[rev-vdW-DF2] MgHgS2 (space group P21/m): formation enthalpy = -0.77 eV atom⁻¹
[PBEsol+DMFT] BaYPdNiO5 (space group P4mm), at 7.5 GPa: highest long-lived on-site d-electron moment in the paramagnetic (PM) phase = 0.822 μB, max. instantaneous d moment = 1.477 μB, quasiparticle mass renormalisation = 3.095
[GGA-PBEsol] SrNiSO6 (space group P312): θD^el = 555.6 K
[vdW-DF-cx] NaAu3ZrSe2S2 (space group Cmm2): calculated band gap Eg = 0.29 eV
[HSE06@PBE] InAlPAs (space group Cm): calculated minimum direct band gap = 1.770 eV
[HSE06+D3] stannic fluoride (space group C2/c): V/N = 11.8 Å^3/atom [experiment: SnF4 (I4/mmm): volume = 13.01 Å³/atom (diffraction)]
[HSE] InGa5Al2As8 (space group C2), external pressure of 4.5 GPa: calculated band gap Eg = 1.75 eV
[GGA-PBEsol] Ga4AlPN6 (space group R3): frequency of the lowest Γ-point optical mode (negative values denote imaginary frequencies) = 105.7 1/cm, average high-frequency dielectric constant = 7.752, mean long-wavelength refractive index = 2.784